Crystal; Space group; System; Functional; Remark; Result; experiment
LiOH; Ama2; -; SevenNet-l3i5 (machine-learned potential); -; mean atomic volume 8 Å³/atom; LiOH (P4/nmm): volume = 9.08 Å³/atom (diffraction)
MnPt₄Fe₅; P4/m; -; N12; doubtful: it includes the strain energy of another functional's geometry; enthalpy of formation -0.1 eV/atom; -
MgSn₂HgTe₄; P2/m; neutral Hg-site vacancy, 32-atom supercell, referenced to the pure elements; PBEsol; -; E_f 0.2 eV; -
Cu2HgSiS4; Pmn21; Cr substituting for Hg, 1 in 4; DD-PBE0; -; "theoretical HOMO-LUMO gap 1.049 eV; net magnetic moment of the simulation cell (spin only) 4 μ_B; highest spin moment of any atom 3.502 μ_B"; -
Hf₅Ge₃N; P6₃/mcm; neutral Hf-site vacancy (17-fold site), 36-atom supercell, referenced to the pure elements; HSE06; doubtful: it includes the strain energy of another functional's geometry; E_f 3.7 eV; -
CdCl₂; R3̄m; 2D form, layer count 2; r²SCAN+D3(BJ); -; ionisation energy 8.3 eV; -
TiV₂Si₆; C222; -; HISS; -; density of states N(E) averaged over approximately EF ± 0.4 eV 0.241 states/eV per atom; -
CoI₃; R3̄; 2D form, layer count 2; LDA; -; conduction band minimum below the vacuum level 4.9 eV; -
ST12 Ge; -; -; GFN1-xTB (tight binding); -; "second-order elastic constant C44 38.29 GPa; Poisson's ratio (Hill) 0.233; Vickers hardness HV from an empirical formula 5.773 GPa; longitudinal sound velocity vl (polycrystalline) 4.516 km s⁻¹; speed of sound (shear waves, polycrystal) 2.663 km s⁻¹; θD from elastic constants 311.8 K"; "Ge (Fd-3m): Poisson's ratio = 0.28, Knoop hardness = 7.65 GPa, longitudinal speed of sound = 5400 m/s (low frequency); Ge (cubic, Fd-3m): transverse speed of sound = 3.2 km/s; Ge (diamond, Fd-3m): Debye temperature = 374 K (300 K)"
HfCrAl₄; Pmma; neutral N interstitial, 24-atom simulation cell; r²SCAN; -; maximum change in position of a host atom 0.260 Å; -
Co3NiO8; R-3m; neutral Ni-on-Co antisite, 24-atom cell; LDA; -; "density of states N(E) averaged over approximately EF ± 0.4 eV 0.682 states/eV per atom; spin polarization P close to the Fermi level -34.87 %; net magnetic moment of the simulation cell (spin only) 3.452 μ_B; highest spin moment of any atom 0.586 μ_B"; -
Cd₃O₂S; Cc; substitutional As on the S site, 1 in every 6 substituted; r²SCAN; -; "net magnetic moment of the simulation cell (spin only) 1 μ_B; highest spin moment of any atom 0.385 μ_B"; -
Ta₃NbV₂C₆; P3m1; substitutional W on the vanadium site (site 2 of 2), 1 in every 8 substituted; r²SCAN+rVV10; doubtful: the cells may differ in a second way, such as a distortion that only some of them made, so their differences needn't come from the stated change; density of states N(E) averaged over approximately EF ± 0.4 eV 0.366 states/eV per atom; -
CaSiN₂; I4̄2d; (110) slab, film thickness 9.2 Å; HSEsol; doubtful: it includes the strain energy of another functional's geometry; surface energy σ 1.7 J/m²; -
Mg₂Cd₃S₄Se; Imm2; substitutional P on the S site (site 2 of 4), 1 in every 20 substituted; PBEsol; -; "net magnetic moment of the simulation cell (spin only) 1 μ_B; highest spin moment of any atom 0.311 μ_B"; -
LiCa₂RuO₆; P2₁/c; neutral Ru-on-Li antisite defect, 40-atom supercell, referenced to the pure elements; PBEsol; doubtful; E_f -0.3 eV; -
zircon-type YCrO₄; -; -; GAM; -; total magnetic moment per atom 0.2 Bohr magnetons per atom; -
Ti4W; P21/m; -; r²SCAN; -; mean atomic volume 17 Å³/atom; -
Ir₄Zn₅; -; film, in (110) orientation,, slab thickness ca. 11 Å, Miller indices {100} referred to the underlying cubic lattice; HSE06; -; work function 5.0 eV; -
MoNi9Al2; P4/mmm; Zn substituting for Ni (site 3 of 4), 1 in 36; r²SCAN; -; "a 3.570 Å; cell length c 10.55 Å; mean distance between the dopant and its 12 nearest neighbours 2.537 Å; atomic volume change ΔΩ/Ω0 0.527 %"; -
Sc₆AlN₇; R3̄m; substitutional C on the N site (site 1 of 4), C doping level: 4.76%; r²SCAN; -; "a 3.147 Å; cell length c 53.84 Å; mean distance between the dopant and its 6 nearest neighbours 2.258 Å; atomic volume change ΔΩ/Ω0 0.597 %"; -
Pr2O2Te; I4/mmm; (101) surface, 3.8 Å film; PBEsol+SOC; -; surface energy σ 0.8 J/m²; -
Cs₂Li₃GaO₄; Ibam; substitutional Mn on the Li site (site 2 of 2), 1 in every 12 substituted; HSE06; doubtful; theoretical largest energy gap near the Fermi level 2.433 eV; -
Sr₂MgBi₂; Cmc2₁; (100) slab, film thickness 4.9 Å; PBEsol; -; surface energy σ 0.7 J/m²; -
Mg₄Sc₅Ni; P4/mmm; -; r²SCAN; -; enthalpy of formation -0.1 eV/atom; -
MnFe2F8; I-42m; (110) surface, 10.0 Å film; PBEsol; not the ground state; work function 6.6 eV; -
Zr2S3; C2/m; neutral Zr vacancy (site 3 of 3), 30-atom cell, S-rich; AM05; doubtful: it includes the strain energy of another functional's geometry; E_f -0.9 eV; -
Hf₂ZrSiC₄; P3m1; (112̄0) slab, film thickness 3.5 Å; HSE06; -; surface energy σ 1.6 J/m²; -
Pd₇Au₂; C2/m; -; r²SCAN; -; "density of states N(E) averaged over approximately EF ± 0.4 eV 1.448 states/eV per atom; Voigt–Reuss–Hill shear modulus 42.03 GPa; Hill Young's modulus EH 116.8 GPa; Poisson's ratio (Hill) 0.390; longitudinal sound velocity vl (polycrystalline) 4.147 km s⁻¹; speed of sound (shear waves, polycrystal) 1.760 km s⁻¹"; -
Ag₃Ge; P6₃/mmc; -; r²SCAN-L; doubtful: it includes the strain energy of another functional's geometry; enthalpy of formation 0.1 eV/atom; -
Mg₃Ni₂O₆; I4/mmm; -; r²SCAN; -; "a 3.553 Å; cell length c 17.76 Å; crystal density 4.241 g/cm^3; mean nearest-neighbour distance 1.889 Å; average distance between each Mg atom and its closest neighbour 2.032 Å"; -
Hf₂RuSi₂; P4/mbm; (100) slab, film thickness 18.8 Å; LDA; -; density of states N(E) averaged over approximately EF ± 0.2 eV 0.501 states/eV per atom; -